| crystal | space group | system | method | remark | result | measured |
|---|---|---|---|---|---|---|
| clean C54-TiSi$_2$(001) surface | - | reaction [C5H7O2]* + Ru(tmm)(CO)3 → [C5H7O2]Ru(tmm)(CO)2* + CO (Ru(tmm)(CO)3 = tricarbonyl(trimethylenemethane)ruthenium) at a full inhibitor layer of acetylacetone (enol) (bound by Hacac → C5H7O2* + H*; 2.6 per nm²), in-plane cell area 1.57 nm² | optB88-vdW//r2SCAN+rVV10 | not checked against measurements; the slab has a lower form | reaction energy to the fully separated products, referenced to the separated reactants 1.71 eV | - |
| clean Ru(0001) surface | - | reaction HfCp(NMe2)3 → Hf(C5H5)(NMe2)2* + NMe2* (HfCp(NMe2)3 = (cyclopentadienyl)tris(dimethylamido)hafnium) at a full inhibitor layer of C6H6 (bound by C6H6 → C6H6*; 2.5 per nm²), 1.57 nm² surface unit cell, gas-phase pressure of 10 Pa | transition-state theory on optB88-vdW//r2SCAN+rVV10 | not checked against measurements; includes a rearrangement of the surface; the inhibitors move aside, over an unknown barrier; the product can fall back, so it assumes a further step that takes 1 s; with estimated vibrations | log10(r$_{net}$ / s⁻¹) per site at 150 °C, competing reactions neglected -33.8; log10(r$_{net}$ / s⁻¹) per site at 250 °C, competing reactions neglected -31.3; log10(r$_{net}$ / s⁻¹) per site at 350 °C, competing reactions neglected -29.5 | - |
| the gas-phase dissociative electron attachment e⁻ + TeO2F2 → TeOF2 + O⁻ | - | - | r2SCAN-D4//ωB97X-D3(BJ) | not checked against measurements | thermodynamic energy threshold E$_{thr}$ at 0 K 0.48 eV | - |
| elementary step CHCHCHCHCHCHCHCH* + * → CHCHCHCHCHCHCCH* + H* on Cu(111) | - | - | r2SCAN+rVV10//rev-vdW-DF2 | the same calculation in rev-vdW-DF2 missed its lab check | activation barrier relative to the adsorbed reactant 1.55 eV | - |
| a-In–Ga–Zn–O with cation ratio In:Ga:Zn = 1:4:1 | - | O atom (neighbours Ga at 1.86 Å (which has 5 O), Ga at 2.05 Å (5 O), In at 2.13 Å (5 O); 1.92 Å from the defect) at an O vacancy (charge +2; the missing O was bonded to 3 Ga; nearest metals Ga at 1.8 Å, Ga at 2.1 Å, Ga at 2.3 Å, In at 2.8 Å and Ga at 3.3 Å) | r2SCAN meta-GGA | not checked against measurements; a learned potential made the glass; includes a lasting rearrangement of the glass; without the cell's charged background, about 0.2 eV higher per unit of positive charge; with the core hole its sign may differ | initial-state contribution to the O 1s binding energy shift from the average over O atoms in the defect-free film 0.07 eV; initial-state O 1s core-level binding energy shift relative to the same atom in the defect-free structure 0.82 eV | - |
| Cu2O(100) with 5.6 bridging OH per nm² (a model of copper's native oxide) | - | H2O adsorbed on a full inhibitor layer of butanethiol (bound by BuSH + OH* → C4H9S* + H2O; 5.6 per nm²), 1.43 nm² cell | transition-state theory on r2SCAN+rVV10 | this method missed its lab check on layers' densities and losses | Arrhenius parameter E$_a$ of molecular desorption at 250 °C 0.04 eV; log10 of the pre-exponential for desorption of the adsorbed molecule without reaction, in s⁻¹, at 250 °C 13.1; log10 of the first-order rate constant for molecular desorption in s⁻¹ at 150 °C 12.6; log10 of the first-order rate constant for molecular desorption in s⁻¹ at 250 °C 12.7; log10 of the first-order rate constant for molecular desorption in s⁻¹ at 350 °C 12.8; log10 of the first-order rate constant for molecular desorption in s⁻¹ at 450 °C 12.8 | - |
| two-atom system of uncharged Cr and Mn in free space | - | different orbitals for different spins, lowest state found | scalar-relativistic r2SCAN | - | ⟨S**2⟩ at r = 0.5 Å 0.77; ⟨S**2⟩ at r = 0.6 Å 0.76; ⟨S**2⟩ at r = 0.7 Å 0.76; ⟨S**2⟩ at r = 0.8 Å 0.76; ⟨S**2⟩ at r = 0.9 Å 0.76; ⟨S**2⟩ at r = 1 Å 0.76 | - |
| solid Ga(C2H7N)H3 (C2H7N has SMILES CNC) | - | molecular crystal, space group C2/c, 4 formula units per primitive cell | r2SCAN-D4//rev-vdW-DF2 | the same calculation in rev-vdW-DF2 missed its lab check on differences between like compounds | electronic energy change on sublimation (no vibrational terms) 73.6 kJ mol⁻¹; enthalpy of sublimation at 298 K 68.9 kJ mol⁻¹; D4 dispersion correction to the static sublimation energy 27.3 kJ mol⁻¹ | - |
| Al3Ta | I4/mmm | antisite disorder, D022 structure, long-range order parameter 0.75, where 1 is ordered and 0 random | LDA on PBEsol geometries | - | g(E$_F$), electronic density of states per atom at the Fermi level 0.36 states/(eV atom); total energy per atom referenced to the perfect lattice 0.128 eV/atom | - |
| polar orthorhombic (Pca21) HfO2 with Ce on 6.25% of the cation sites | - | (111) film at +3% biaxial strain, one quasi-random Hf30Ce2O64 cell, single domain, axis 1 the long one and 3 along the polarization as counted from fluorite | DFT-LDA | not checked against measurements; functionals disagree widely | piezoelectric tensor element e33 -1.58 C/m² | - |
| the aqueous cleavage of the Si-N bond of Si(NH2)3-NHSi(CH3)3 (a cluster model of SiCN) by H3PO4 | - | 3 further explicit waters, etchant at 1 mol/L, associative path | PBE0-D3(BJ)/SMD//B3LYP-D4 | this method missed its lab check | relative Gibbs energy of the pre-reactive complex (25 °C, separated reactants as zero) -34.0 kJ mol⁻¹; ΔG$_{TS1}$ relative to the sum of the isolated reactants (Si–O bond making, T = 25 °C) -6.4 kJ mol⁻¹; G(first intermediate, adduct) − G(separated reactants) at 25 °C -19.1 kJ mol⁻¹; ΔG of the second intermediate vs. separated reactants (adduct, 25 °C) -53.8 kJ mol⁻¹; G(INT3, adduct) − G(separated reactants) at 25 °C -69.4 kJ mol⁻¹; G$_{rel}$ of the 4th TS (H transfer, 25 °C, zero at separated reactants) -61.0 kJ mol⁻¹ | - |
| monoclinic zirconium dioxide | P2$_1$/c, #14 | substitutional Pd impurity at the Zr site ($\mathrm{Pd_{Zr}}$), most favourable atomic arrangement for each defect charge | DD-r2SCAN | not checked against measurements | lowest diagonal component of the elastic dipole tensor in its principal axes, for charge state -2 and a Fermi level at the valence band edge (positive if it swells the crystal) -1.0 eV; middle eigenvalue of the elastic dipole tensor, charge state -2, E$_F$ at the valence band maximum (positive for lattice expansion) 7.7 eV; maximum principal elastic dipole, charge -2, E$_F$ − E$_{VBM}$ = 0 (positive for expansion) 12.4 eV | - |
| gas-phase reaction Hf(CH3O)(MeCp)2(CH3) + C6H5OH → Hf(OC6H5)(CH3O)(MeCp)2 + CH4 | - | second reactant: a molecular model of a phenolic hydroxyl; surface modeled: an oxidised carbon mask, or a resist | PW6B95-D3(BJ)//ωB97X-D3(BJ) | not checked against measurements | enthalpy of reaction at 298 K -178.9 kJ mol⁻¹ | - |
| aqueous cleavage of the Si-Si bond of SiF-Si at a corner of a ten-atom cage cut from silicon and capped with H, as on a (111) face (a cluster model of silicon) by water | - | alternative associative route rather than the lowest found, in neat water with 3 additional explicit waters | LC-ωPBE-D3(BJ)/SMD//B3LYP-D4 | this method missed its lab check; rough, as a constrained structure stands in for a saddle | free energy of activation ΔG$_{act}$ (25 °C, max. rise from reactants or any prior minimum) 130.5 kJ mol⁻¹ | - |
| ZrO$_2$:Sr (Pca2₁, 3.12% cation-site substitution, 1.56% of O sites vacant for charge balance) | - | (111) film, biaxial strain ε = 0%, one Zr$_{31}$SrO$_{63}$ quasirandom cell, lowest-lying unconstrained +P to −P path found, 32 f.u. | DFT (PBEsol) | not checked against measurements | ΔE$_{sw}$ (switching barrier) 29.8 meV per formula unit | - |
| Co at the Σ3 [1-10] symmetric tilt grain boundary with (111) boundary plane in bcc W | - | areal solute density 1.44 atoms/nm² | r2SCAN meta-GGA | this method missed its lab check | solute segregation energy from its most stable site in bulk W to the most favourable segregation site (negative for exothermic segregation) -1.55 eV | - |
| one Ti atom on suspended single-layer 1H-WSe$_2$ with two vertically aligned Se vacancies, one per face | - | at the relaxed adatom position | r2SCAN+rVV10 | - | net Bader charge of Ti 1.10 e; μ_Ti (Hirshfeld) 0.00 μ_B; total magnetic moment 0 μ_B; shortest Ti–W interatomic distance 2.56 Å | - |
| InGaZnO$_4$ (amorphous, low density, 4.75 g/cm³) | - | O atom (bonded to 1 In and 2 Zn; 2.81 Å from the defect) at an O vacancy holding one H (charge -1; as H on metal; the missing O was bonded to 2 Ga and 1 Zn; nearest metals Zn at 1.7 Å, Ga at 1.7 Å, Ga at 2.9 Å, Ga at 3.5 Å and In at 3.8 Å) | r2SCAN meta-GGA | such values missed their lab check; a learned potential made the glass; metals trap two of the electrons, and in HSE06 such forms are almost never as stable as charge +1 | C_Q (e²qQ/h) of ¹⁷O 5.63 MHz; EFG asymmetry parameter η 0.12 | - |
| the reaction NH3* + I* → NH2* + HI* on Al-terminated Al3Ti(110) | - | - | RPBE//rev-vdW-DF2 | a lower minimum lies just before the saddle | reaction barrier referenced to the separately adsorbed reactants 1.53 eV | - |
| adsorbed WOCl on Si-terminated tetragonal WSi$_2$(112) | - | - | detailed balance with unit sticking on r2SCAN+rVV10//rev-vdW-DF2 | the same calculation in rev-vdW-DF2 missed its lab check on binding energies | log10 of the desorption rate constant in s⁻¹ at 200 °C -47.3; log10 of the desorption rate constant in s⁻¹ at 300 °C -35.8; log10 of the desorption rate constant in s⁻¹ at 400 °C -27.8 | - |
| Mo native oxide, modeled as a-MoO$_3$ with 4.1 OH/nm² | - | reaction Ru(dmpd)2 → Ru(dmpd)* + dmpd* (Ru(dmpd)2 = bis(2,4-dimethylpentadienyl)ruthenium), 1.46 nm² surface unit cell, gas-phase pressure of 10 Pa | transition-state theory on r2SCAN+rVV10 | this method missed its lab check on sticking probabilities; a structure isn't fully relaxed; from a constrained structure, not a true saddle; includes a surface proton's move; its electronic state is in doubt; one patch of a glass that a learned potential made; the product can fall back, so it assumes a further step that takes 1 s; with estimated vibrations | log10(r$_{net}$ / s⁻¹) per site at 150 °C, competing reactions neglected -19.8; log10(r$_{net}$ / s⁻¹) per site at 250 °C, competing reactions neglected -18.8; log10(r$_{net}$ / s⁻¹) per site at 350 °C, competing reactions neglected -18.7; log10(r$_{net}$ / s⁻¹) per site at 450 °C, competing reactions neglected -18.6 | - |
| 4H-Ag | P63/mmc | - | r2SCAN meta-GGA | not checked against measurements | total Fermi surface area, summed over both spins 35.6 Å⁻²; Fermi velocity averaged over the Fermi surface 14.8 ×10⁵ m/s; g(E$_F$), electronic density of states per atom at the Fermi level 0.266 states/(eV atom) | - |
| RhGe$_4$ | P3$_1$21, #152 | - | r2SCAN meta-GGA | - | unit-cell edge length a 6.213 Å; lattice constant c 7.832 Å | a = 6.191, c = 7.808 Å (290 K, X-ray diffraction) |
| loss of one Cl atom from adsorbed AlCl₂I to the Al/Ni-terminated NiAl(110) surface, leaving AlClI* and Cl* | - | - | harmonic transition-state theory on RPBE//rev-vdW-DF2 | a pose with a barely broken bond is lower | log10 of the forward rate coefficient in s⁻¹ at 200 °C 8.0; log10 of the forward rate coefficient in s⁻¹ at 300 °C 8.9; log10 of the forward rate coefficient in s⁻¹ at 400 °C 9.4 | - |